First-principles data

Compound; Space group; Case; Theory; Remark; Result; lab value
Cs7(CN)I6; R3, No. 146; -; HSE06; -; calculated band gap 5.06 eV; -
CO; Pnma, No. 62; (010) facet; r2SCAN+rVV10; -; surface energy 0.06 J/m2; -
BiSc2Se5; C2/m, No. 12; -; r2SCAN+rVV10; -; formation energy -1.33 eV/atom; -
InNbO3; R-3, No. 148; -; r2SCAN; -; "density 4.80 g/cm³; energy above competing phases 61 meV/atom; cohesive energy 5.76 eV/atom"; -
Cu3GaO6; Pnma; -; r2SCAN; -; formation energy -0.95 eV/atom; -
Al2O3; P61, No. 169; (20-21) facet; r2SCAN; may be polar; surface energy 1.66 J/m2; Al2O3 (phase not stated): mean surface energy 0.905 J/m² (face)
Ni6Pd8In; Cmmm, No. 65; -; r2SCAN; the magnetic order is undecided; magnetic moment 0.39 μB/atom; -
SrCuAsF7; P-1, No. 2; -; r2SCAN+rVV10; -; volume 14.0 Å³/atom; -
Sr4CoN3; Pmmm; -; r2SCAN; -; volume 22.3 Å³/atom; -
ZnBeSe2; I-42d, No. 122; -; r2SCAN+rVV10; -; volume 19.6 Å³/atom; -
Pd9Pb; Cmmm, No. 65; -; r2SCAN; -; "density 12.34 g/cm³; energy above competing phases 18 meV/atom; cohesive energy 4.08 eV/atom; states at Fermi level 1.09 per eV per atom"; -
In4SbAs3; P-43m, No. 215; -; r2SCAN+rVV10; -; magnetic moment 0.00 μB/atom; -
NiCuSi2; P-3m1, No. 164; -; r2SCAN; -; "density 5.58 g/cm³; energy above competing phases 125 meV/atom; cohesive energy 4.63 eV/atom; states at Fermi level 0.33 per eV per atom"; -
VTeF; Cmc21; -; r2SCAN+rVV10; -; volume 18.6 Å³/atom; -
Al2HfN3; P-3m1; -; r2SCAN; -; "density 6.83 g/cm³; cohesive energy 6.10 eV/atom; states at Fermi level 0.10 per eV per atom"; -
FeGa; Pm-3m, No. 221; -; the learned potential PET-OMATPES, at its own relaxed structure and not DFT's; -; "volume in a learned potential, at its own relaxed structure 12.62 Å³ per atom; formation energy in a learned potential, at its own relaxed structures 0.092 eV per atom; energy above rivals in a learned potential, at its own relaxed structures 212 meV per atom"; FeGa (R-3m): volume 13.33 Å³/atom (diffraction)